DFT (LDA) gives TiZrZn2 (Fm-3m) a volume per atom of 15.7 Å³/atom.

DFT-HSE06 gives sodium disulfide (NaS) (C2/m, #12) a volume per atom of 21.2 Å³/atom. Experiment gives NaS (R-3m) a volume of 26.23 Å³/atom (diffraction).

DFT-PBEsol predicts that Au₂CaGa₄Y (Amm2, #38) has a volume per atom of 18.8 Å³/atom.

vdW-DF2 predicts that Cd₃Hg₃SeTe₅ (P3m1, #156) has a volume per atom of 39.2 Å³/atom.

PET-MAD-S 1.6 (machine-learned potential) gives Pd7In (I4/mmm) a volume per atom of 15.4 Å³/atom.

r2SCAN0+SOC predicts that Zn3CdSSeTe2 (Cm) has a volume per atom of 26.0 Å³/atom.

DFT-PBEsol predicts that CuLa₃Ni (Cmcm, #63) has a volume per atom of 24.6 Å³/atom.

PET-OMAD-S+D3(BJ) (machine-learned potential) gives Hg3Se2Te (Cm) a volume per atom of 29.7 Å³/atom.

CHGNet 0.3.0 (machine-learned potential) predicts that hexagonal cadmium telluride (-0.5% uniaxial strain along [0001]) has a volume per atom of 36.5 Å³/atom. Measurements on unstrained CdTe (F-43m) find a volume of 34.01 Å³/atom (diffraction).

DFT-r2SCAN gives Ag₂SrTe₂ (P3̄m1, #164) a volume per atom of 29.5 Å³/atom.

optPBE-vdW predicts that Cu₃S₄Sb (P4̄3m, #215) has a volume per atom of 20.4 Å³/atom. Experimentally, Cu3S4Sb (I-42m) has a volume of 19.55 Å³/atom (diffraction).

DFT-PBEsol gives Cd₆HgSe₃Te₄ (R3m, #160) a volume per atom of 31.6 Å³/atom.

mBEEF predicts that NiSi₂Zr₂ (P4/mbm, #127) has a volume per atom of 15.9 Å³/atom.

PET-OMAD-S (machine-learned potential) predicts that GaB3AsBi3 (Cm) has a volume per atom of 20.7 Å³/atom.

DFT-r2SCAN gives BrCl₂Na (R3̄m, #166) (remark: doubtful: it relaxed to a cell whose proportions differ from the given one's by over 8%) a volume per atom of 26.6 Å³/atom.

DFT-r2SCAN gives barium nickelate (BaNiO₃) (Pm3̄m, #221) a volume per atom of 12.0 Å³/atom. In experiments on BaNiO3 (P63mc), the volume is 13.20 Å³/atom (diffraction).

SCAN+rVV10 gives F₂KTl (R3̄m, #166) a volume per atom of 19.5 Å³/atom.

PET-OMAD-S+D3(BJ) (machine-learned potential) predicts that aluminum nitride (AlN) (Fm3̄m, #225) has a volume per atom of 8.1 Å³/atom. As measured, AlN (P63mc) has a volume of 10.43 Å³/atom (diffraction).

BLYP predicts that gallium orthoarsenate (GaAsO₄) (I4̄, #82) has a volume per atom of 17.2 Å³/atom. Measurements on GaAsO4 (P3121) find a volume of 13.61 Å³/atom (173 K, diffraction).

PET-OMat-S (machine-learned potential) predicts that Si3GeO8 (Pmmm) has a volume per atom of 8.5 Å³/atom.

DFT-r2SCAN gives In₂O₆TiZn (R3, #146) a volume per atom of 11.6 Å³/atom.

r2SCAN+D4 predicts that BaNa₄Sb₂ (R3̄m, #166) has a volume per atom of 31.4 Å³/atom.

mBEEF predicts that Sc3Si (Pm-3m) has a volume per atom of 20.1 Å³/atom.

DFT-r2SCAN predicts that Ni3C (R-3c) (-1% uniaxial strain along [11-20]) has a volume per atom of 9.6 Å³/atom.

r2SCAN+D3(BJ)-ATM+SOC gives Ba₂BiO₆Sb (C2/m, #12) (+2% uniaxial strain along [100]) a volume per atom of 15.8 Å³/atom. As measured, unstrained Ba2BiO6Sb (C2/m) has a volume of 15.54 Å³/atom (diffraction).

DFT-PBEsol predicts that ordered Al₀.₅Ga₀.₅SbO₄ (P2, #3) has a volume per atom of 10.4 Å³/atom.

DFT-r2SCAN gives HPoRb (Amm2, #38) a volume per atom of 34.1 Å³/atom.

DFT-PBEsol predicts that Li2ClI (I-42d) (-1.5% biaxial strain in the (001) plane) has a volume per atom of 25.2 Å³/atom.

DFT (LDA) predicts that GeI₆ScTl (P312, #149) has a volume per atom of 37.2 Å³/atom.

PET-OMat-S (machine-learned potential) gives Li₂MnScSe₄ (P2/m, #10) a volume per atom of 19.9 Å³/atom.

optPBE-vdW gives HfNbSe₈Zr₂ (C2/m, #12) (-1% biaxial strain in the (100) plane) a volume per atom of 25.1 Å³/atom.

DFT-r2SCAN predicts that AgHgO₄Sb (I4̄, #82) has a volume per atom of 17.0 Å³/atom.